With MACE-MPA-0 (machine-learned potential), we obtain for HfTiSn2O8 (space group No. 156) a highest zone-centre vibration of the computed cell of 919.8 cm⁻¹.
Calculations on RhCuAl2(110) surface (space group No. 123) (t_film = 4.2 Å) with PBEsol yield a mean distance to the nearest neighbour of 2.551 Å, a distance between the film's outermost nuclei of 2.120 Å and a shortest distance between two atoms of 2.539 Å.
With PBE, we obtain for a neutral vacancy on the hafnium sublattice (VHf) in HfTa2NbC4 (space group No. 139) (32-atom supercell) a density of states within about 0.4 eV of the Fermi level of 0.265 states/eV per atom.
Calculations on neutral antisite tantalum on the antimony sublattice (TaSb) in TaRuSb (space group No. 216) (vs. pure elements, 24 atoms/cell) with SevenNet-l3i5 (machine-learned potential) yield a formation energy of 1.58 eV.
With GLLB-SC, we obtain for an ultrathin sheet of Al2TeSe a hole mass (harmonic mean over directions) of 0.256 m_e.
Measurements on bulk CaSi2 (3-layer polytype, R-3m) find a band gap of 0 eV (metallic, no gap). With PBE, we obtain for EuGe2-type CaSi2(11-20) surface (t_film = 7.8 Å) a calculated band gap of 0.00 eV.
Calculations on a (11-20)-oriented film of TaN (~10 Å thick) with PBE yield a work function of 4.43 eV.
Calculations on TiTaGe2Si2(100) surface (space group No. 5) (t_film = 4.3 Å) with PBEsol yield a surface energy of 1.59 J/m2.
With revPBE+D3(BJ), we obtain for Ruddlesden-Popper Ba2PbO4(001) surface (t_film = 6.7 Å) an ionization potential of 3.63 eV.
With PET-MAD-S 1.6+D3(BJ) (machine-learned potential), we obtain for GaB2N2As(010) surface (space group No. 8) (t_film = 6.0 Å) (remark: doubtful: the cells may differ in a second way, such as a distortion that only some of them made, so their differences needn't come from the stated change) a surface energy of -0.20 J/m2.
Calculations on Pd2GeSi(100) surface (space group No. 31) (t_film = 5.2 Å) with PBEsol yield a mean distance to the nearest neighbour of 2.409 Å, a distance between the film's outermost nuclei of 3.396 Å and a shortest distance between two atoms of 2.369 Å.
With PBEsol, we obtain for a (101)-oriented film of CoSn2 (roughly 8 Å in thickness, outermost Sn sites occupied by Bi) a mean distance to the nearest neighbour of 2.597 Å, a height between the outermost atoms of 7.038 Å and a distance from a replaced site to the nearest atom of the rest of the film of 2.733 Å.